First-principles data

crystal  space group  case  theory  result  expt.
Sr$_9$Pb$_3$O$_2$(01$\bar{1}$2) slab  P$\bar{3}$m1  -  r2SCAN  VBM depth below vacuum 2.00 eV  -
Sc$_2$WC$_2$(010) slab  C2/c  -  r2SCAN  E$_{surf}$ 2.04 J/m2  -
Zr$_2$Ni$_3$P$_3$  Pnma  -  r2SCAN  computed bandgap energy 0.00 eV  -
AgIn$_5$O$_8$  F$\bar{4}$3m  -  r²SCAN+rVV10  volumetric mass density 6.99 g/cc; energy relative to competing phases 116 meV/atom; cohesive energy of the solid 4.41 eV/atom; density of states at the Fermi energy 0.14 per eV per atom  -
monoclinic CsTa(PO4)2(001)  #12  -  r2SCAN  E$_{surf}$ 0.25 J/m2  -
Ba$_7$SrTi$_8$O$_{24}$  I4mm  interstitial S atom  r²SCAN, against HSE06's band edges  donor CTL below the CB minimum 1.00 eV; distance of the deepest charge transition level from the closer band edge 1.19 eV  -
Ca$_8$Ta$_{11}$VO$_{38}$  P2  nonmagnetic calculation  r²SCANh  average volume per atom 13.6 Å^3/atom  -
ZnAs  Pbca  -  r²SCAN+rVV10  average volume per atom 19.1 Å^3/atom  volume = 19.46 Å³/atom (100 K, diffraction)